At the G₀W₀@r2SCAN level, orthorhombic Rb3Ti3O(PO4)3(P2O7) (Pca2_1) (based on the r2SCAN crystal structure) shows a calculated least direct gap of 5.04 eV. When Rb3Ti3O(PO4)3(P2O7) (Pca21) is measured, the band gap is 3.54 eV (orthorhombic, UV-Vis diffuse reflectance).
At the G₀W₀@PBE level, monoclinic silver orthovanadate (based on the r2SCAN crystal structure) shows a calculated least direct gap of 2.40 eV.
At the HLE17 level, tetragonal thorium oxide selenide (P4/nmm) (based on the r2SCAN crystal structure) shows a calculated least direct gap of 1.31 eV. Experimentally, it has a band gap of 1.65 eV (single crystal, single-crystal optical absorption).
At the GW (G₀W₀@HSE06) level, tetragonal SrZnSbF (P4/nmm) shows a calculated least direct gap of 1.01 eV.
According to r2SCAN, Mg2B25 (P-4n2) has a calculated least direct gap of 0.60 eV.
At the GW (G₀W₀@r2SCAN) level, AgSbO3 (Fd-3m) shows a calculated least direct gap of 2.74 eV, a calculated band gap with spin-orbit coupling of 2.61 eV and a calculated least direct gap with spin-orbit coupling of 2.61 eV. As measured, AgSbO3 (Fd-3m) has an optical gap of 2.3 eV (at room temperature, by spectroscopic ellipsometry, on a polished pressed pellet) and a band gap of 2.3 eV (powder, spectroscopic ellipsometry).
At the r2SCAN level, monoclinic Li2CeBiSe4 (P2/m) shows a calculated least direct gap of 0.74 eV.
At the GW (G₀W₀@r2SCAN) level, orthorhombic Cu2HgSiSe2S2 (Fmm2) shows a calculated least direct gap of 1.22 eV, a calculated band gap with spin-orbit coupling of 1.22 eV and a calculated least direct gap with spin-orbit coupling of 1.22 eV.
At the HSE06 level, Li2ZnNpF8 (Cmmm) shows a calculated least direct gap of 4.12 eV.
According to GW (G₀W₀@HSE06), shandite Co3InSnS2 has a calculated least direct gap of 0.96 eV, a calculated band gap with spin-orbit coupling of 0.61 eV and a calculated least direct gap with spin-orbit coupling of 0.84 eV.
According to G₀W₀@r2SCAN, plus r2SCAN's shift by spin-orbit coupling, orthorhombic Th2Se5 (Pbcn) (based on the r2SCAN crystal structure) has a calculated least direct gap of 1.48 eV.
According to G₀W₀@r2SCAN, plus r2SCAN's shift by spin-orbit coupling, cubic LiCu3TiS4 (P-43m) (based on the r2SCAN crystal structure) has a calculated least direct gap of 3.06 eV.
According to r2SCAN, Ca8N5 (F-43m) has a calculated least direct gap of 0.88 eV.
According to GW (G₀W₀@r2SCAN), CuIn3P2Te2 (P-4m2) has a calculated least direct gap of 0.76 eV, a calculated band gap with spin-orbit coupling of 0.64 eV and a calculated least direct gap with spin-orbit coupling of 0.64 eV.
At the G₀W₀@r2SCAN level, monoclinic Pb3BiV3O12 (Cc) (based on the r2SCAN crystal structure) shows a calculated least direct gap of 4.26 eV.
At the r2SCAN+rVV10 level, RbMnUTe3 (P21/m) shows a calculated least direct gap of 0.29 eV.
At the GW (G₀W₀@r2SCAN) level, tetragonal Ba2AgCuSe2F2 (P-4m2) shows a calculated least direct gap of 2.80 eV, a calculated band gap with spin-orbit coupling of 2.75 eV and a calculated least direct gap with spin-orbit coupling of 2.75 eV.
According to G₀W₀@r2SCAN, pyrite-type platinum diarsenide (based on the r2SCAN crystal structure) has a calculated least direct gap of 1.23 eV.
According to HSE06, rhombohedral Rb4NpO6 (R-3c) has a calculated least direct gap of 1.36 eV.
According to GW (G₀W₀@r2SCAN), tetragonal Ag2BeSnSe4 (I-4) has a calculated least direct gap of 1.66 eV, a calculated band gap with spin-orbit coupling of 1.62 eV and a calculated least direct gap with spin-orbit coupling of 1.62 eV.
According to GW (G₀W₀@HSE06), tetragonal Cu2BeGeTe4 (I-4) has a calculated least direct gap of 1.26 eV.
At the GW (G₀W₀@r2SCAN) level, tetragonal VBO4 (I-4) shows a calculated least direct gap of 5.09 eV.
According to GW (G₀W₀@r2SCAN), orthorhombic SrYCuTe2S (Cmcm) has a calculated least direct gap of 2.10 eV, a calculated band gap with spin-orbit coupling of 1.50 eV and a calculated least direct gap with spin-orbit coupling of 1.98 eV.
According to HSE06, triclinic Rb2CaPd3F12 (P-1) has a calculated least direct gap of 2.70 eV.